Ni3GaTe2 (No. 194) was studied in r2SCAN+rVV10, where its average volume per atom equals 18 Å^3/atom. As measured, BaO2 (I4/mmm) has a volume of 16.33 Å³/atom (diffraction). Within r²SCAN, BaO2 (No. 205) is found to have an average volume per atom of 19 Å^3/atom. Within r²SCAN, YCu4Si2 (No. 65) is found to have an average volume per atom of 14 Å^3/atom. Within r²SCAN, LaCdTl (P63/mmc) is found to have an average volume per atom of 28 Å^3/atom.